BiPtO4 (P-1) by r2SCAN+rVV10 -> E_f -0.92 eV atom⁻¹
Pb3O2 (Pbcm, No. 57) by r2SCAN+rVV10 -> E_f -1.00 eV atom⁻¹
Sc2Ir4PtAlB2 (P4/mbm, No. 127) by r²SCAN -> E_f -0.96 eV atom⁻¹
Cu5GaO4 (P-3m1, No. 164) by r²SCAN -> E_f -0.86 eV atom⁻¹
NiIn2Sb3 (Amm2, No. 38) by r2SCAN+rVV10 -> E_f -0.16 eV atom⁻¹
Al3Si (P21/m) by r²SCAN -> E_f 0.12 eV atom⁻¹
Sr2MgAlN3 (P6_3mc, No. 186) by r²SCAN -> E_f -0.86 eV atom⁻¹
Sc2GaTiO6 (P1) by r2SCAN+U -> E_f -3.25 eV atom⁻¹
AuScO (P-1, No. 2) by r²SCAN -> E_f -2.35 eV atom⁻¹
CuHfVO5 (P2_1/c, No. 14) by r²SCAN -> E_f -2.55 eV atom⁻¹
Hf2O3Se (P-1) by r2SCAN+rVV10 -> E_f -3.21 eV atom⁻¹
diiron nickel tetraoxide (C2/m, No. 12) by r2SCAN+U -> E_f -1.58 eV atom⁻¹ [experiment: NiFe2O4 (alloy, Fd-3m): formation enthalpy -1071 kJ/mol, or -1.585 eV/atom (298.15 K, assessed experimental thermochemistry)]
titanium(II) oxide (Pm-3m, No. 221) by r2SCAN+U -> E_f -2.49 eV atom⁻¹ [experiment: TiO (phase not stated): formation enthalpy -519.7 kJ/mol (298 K)]
Ba6Ni3O10 (Imm2, No. 44) by r²SCAN -> E_f -2.24 eV atom⁻¹
SrAcFeTaO6 (P-1, No. 2) by r2SCAN+U -> E_f -3.17 eV atom⁻¹
Y3Co13Al2 (Cmmm, No. 65) by r²SCAN -> E_f -0.19 eV atom⁻¹